First-principles data

At the r2SCAN+rVV10 level, As$_2$PSb (space group R3m, #160) shows a NN As–As separation of 2.55 Å and a first-neighbor distance r(Sb–P) of 2.60 Å.
According to r²SCAN, Al$_8$Mn$_4$Nd (space group I4/mmm, #139) has a mean net atomic charge of Nd from Bader analysis of 1.32 e, a mean net atomic charge of Mn from Bader analysis of -0.99 e and a mean net atomic charge of Al from Bader analysis of 0.33 e.
At the r²SCAN level, IrLaO$_6$Sr (space group P$\bar{3}$1c, #163) shows an electric field gradient (EFG) V$_{zz}$ at strontium nuclei of 2.56 ×10²¹ V/m², a (V$_{xx}$ − V$_{yy}$)/V$_{zz}$ at the Sr site of 0.00, a modulus of the strontium nuclear quadrupole coupling e²Qq/h of 18.9 MHz, a highest-frequency Sr NQR line of 3.14 MHz, an electric field gradient (EFG) V$_{zz}$ at lanthanum nuclei of 12.2 ×10²¹ V/m² and a (V$_{xx}$ − V$_{yy}$)/V$_{zz}$ at the La site of 0.00.
According to r²SCAN, Al$_4$CaW$_2$ (space group I4/mmm, #139) has an elastic stiffness constant C$_{11}$ of 245 GPa, an elastic stiffness constant C$_{12}$ of 89.5 GPa, an elastic stiffness constant C$_{13}$ of 62.7 GPa, an elastic stiffness constant C$_{33}$ of 322 GPa, an elastic stiffness constant C$_{44}$ of 85.0 GPa and an elastic stiffness constant C$_{66}$ of 114 GPa.
According to r²SCAN, Ca$_2$Cu$_3$Si$_5$ (space group Ibam, #72) has an interband part of Im ε(ω) at a photon energy of 0.5 eV of 65, an interband part of Im ε(ω) at a photon energy of 0.75 eV of 29, an interband part of Im ε(ω) at a photon energy of 1 eV of 21, an interband part of Im ε(ω) at a photon energy of 1.25 eV of 15, an interband part of Im ε(ω) at a photon energy of 1.5 eV of 15 and an interband part of Im ε(ω) at a photon energy of 2 eV of 21.
According to r2SCAN+rVV10, C$_{24}$H$_{20}$O$_4$PRe (space group I$\bar{4}$, #82) has a P 3p electron count per atom (filled states) of 2.2, a DOS-weighted average of E − E$_{VBM}$ over occupied P 3p states of -4.89 eV, an O 2p electron count per atom (filled states) of 4.7 and a DOS-weighted average of E − E$_{VBM}$ over occupied O 2p states of -1.73 eV.
At the r2SCAN+rVV10 level, I$_6$Na$_2$Te (space group R$\bar{3}$, #148) shows an electron effective mass in the ab plane of 3.6 m₀ and an effective electron mass in the c direction of 1.1 m₀.
At the r2SCAN+rVV10 level, Br$_8$In$_2$Ta (space group P$\bar{1}$, #2) shows a conduction-band effective mass of 0.38 m₀.
According to r²SCAN, CMgN$_2$ (space group Pnma, #62) has a V/N of 11 Å3/atom.
According to r²SCAN, F$_8$Gd$_2$Sr (space group C2/m, #12) has a hole mass 9° off the a-axis of 3.4 m₀, a m*$_h$,b of 5.5 m₀ and a m* of holes at 9° from the normal to (001) of 29 m₀.
According to r2SCAN+rVV10, GeMnOSe (space group P4/nmm, #129) has an electron effective mass in the ab plane of 0.80 m₀ and an effective electron mass in the c direction of 1.7 m₀.
According to r²SCAN, Rh$_3$SiY$_2$ (space group R$\bar{3}$m, #166) has a mean net atomic charge of Y from Bader analysis of 1.60 e, a mean net atomic charge of Rh from Bader analysis of -1.09 e and a mean net atomic charge of Si from Bader analysis of 0.07 e.
At the r²SCAN level, Ca$_2$ClH$_3$ (space group P$\bar{3}$m1, #164) shows a mean net atomic charge of Ca from Bader analysis of 1.50 e, a mean net atomic charge of H from Bader analysis of -0.72 e and a mean net atomic charge of Cl from Bader analysis of -0.85 e.
At the r²SCAN level, P$_2$SbSc$_6$Se$_3$ (space group C2/m, #12) shows an elastic stiffness constant C$_{46}$ of -8.2 GPa.
According to r2SCAN+U, Cr$_3$KO$_5$ (space group C2/m, #12) has an electron m* at 4° relative to the a axis of 3.6 m₀, a conduction-band effective mass along b of 4.5 m₀ and a conduction-band effective mass at 4° from the normal to the (001) plane of 21 m₀.
According to r²SCAN, BNpO$_6$Pb (space group C2, #5) has a m* of holes at 12° from the normal to (001) of 0.59 m₀, a hole mass 12° off the a-axis of 1.0 m₀ and a m*$_h$,b of 5.3 m₀.
At the r²SCAN level, SrSbO3 (space group P21/c) shows a calculated lowest direct bandgap including spin-orbit interaction of 2.21 eV.
At the r2SCAN+rVV10 level, MnNiSe$_4$ (space group P2/m, #10) shows a logarithmic volume derivative of the magnetic moment of 0.22 and a K of 38.2 GPa.
According to r²SCAN, CePaSi2O8 (space group I-4m2) has a first-neighbor distance r(Si–O) of 1.63 Å, a first-neighbor distance r(Pa–O) of 2.29 Å and a first-neighbor distance r(Ce–O) of 2.35 Å.
At the r²SCAN level, In$_5$Rh$_2$Sc$_4$ (space group P2/m, #10) shows a Drude plasma energy ħΩ_p of 3.68 eV, an rms electron group velocity at E$_F$ of 4.59 ×10⁵ m/s, a λ × ρ$_0$ of 18.4 ×10⁻¹⁶ Ω m², a min. plasma freq. of 2.70 eV, a largest principal value of ω$_p$ of 4.70 eV and a ρ$_{0λ}$ along the best axis of 12.7 ×10⁻¹⁶ Ω m².
When Na2O7U2 (P21/c) is measured, the formation enthalpy is -3204 kJ/mol, or -3.019 eV per atom (at 298 K, by solution calorimetry). When Na2O7U2 (clarkeite, R-3m) is measured, the density is 6.39 g/cm³. According to r²SCAN, β-Na$_2$O$_7$U$_2$ has a hull distance of 0.0 meV atom⁻¹, a cohesive energy of 6.02 eV/atom, a density ρ of 6.57 g cm⁻³ and a SOC-corrected formation energy of -3.057 eV/atom.
According to HSE, CuF$_3$Tl (space group I4/mcm, #140) has a calculated direct gap E$_g$^dir of 3.74 eV and a calculated E$_g$ (with SOC) of 3.65 eV.
According to r²SCAN, CaRh4In6 (space group I-42m) has an interband part of Im ε(ω) at a photon energy of 3 eV of 9.7 and an interband part of Im ε(ω) at a photon energy of 5 eV of 6.6.
At the r²SCAN level, CaIn$_4$LaY$_2$ (space group R$\bar{3}$m, #166) shows a first-neighbor distance r(Y–In) of 3.25 Å, a first-neighbor distance r(Ca–In) of 3.30 Å and a first-neighbor distance r(La–In) of 3.32 Å.